Simulation summary

Compound & Space group & Case & observed & Method & Result \\
\hline
Ag16PbMg7Ge8Se32 & P-4 & - & - & HSEsol & formation energy -0.52 eV/atom \\
tetragonal BaSr$_2$La$_2$ThTe$_6$ & P$\bar{4}$m2 & - & - & r2SCAN+rVV10 & surface energy of the lowest termination of the easiest face 0.46 J/m² \\
tetragonal Nb$_5$Tl$_2$Te$_2$ & I4/mmm & - & - & a learned potential, on slabs that it relaxed and DFT didn't & mean surface energy of the equilibrium shape, from slabs that a learned potential relaxed and DFT didn't 0.72 J/m²; share of the equilibrium shape on its main form of face, from slabs that a learned potential relaxed and DFT didn't 58 %; flatness of the equilibrium shape, from slabs that a learned potential relaxed and DFT didn't 3.04; elongation of the equilibrium shape, from slabs that a learned potential relaxed and DFT didn't 1; sphericity of the equilibrium shape, from slabs that a learned potential relaxed and DFT didn't 0.74 \\
ZnAl2O4 spinel & Fd-3m & - & shear modulus 95.1 GPa (gahnite, Voigt-Reuss-Hill average, Brillouin scattering), Young's modulus 282 GPa (polycrystal) & r2SCAN meta-GGA & shear modulus 110 GPa; Young's modulus 282 GPa \\
rhombohedral K$_3$Y$_5$Bi$_4$Se$_2$ & R$\bar{3}$m & face: (0 1 14) & - & r2SCAN+rVV10 & mean surface energy of the equilibrium shape 0.35 J/m²; share of the equilibrium shape on its main form of face 50 %; flatness of the equilibrium shape 2.54; elongation of the equilibrium shape 1; formation energy of a 5 nm particle -1.088 eV per atom \\
hexagonal KTaTe$_2$ & P6$_3$/mmc & - & - & r2SCAN+rVV10 & bulk modulus 52 GPa \\
monoclinic Ti6KO12 & C2/m, No. 12 & - & - & r2SCAN meta-GGA & bulk modulus 156 GPa \\
rhombohedral Zr$_3$Ge$_2$N$_2$ & R$\bar{3}$m & - & - & r2SCAN meta-GGA & formation energy -1.16 eV/atom \\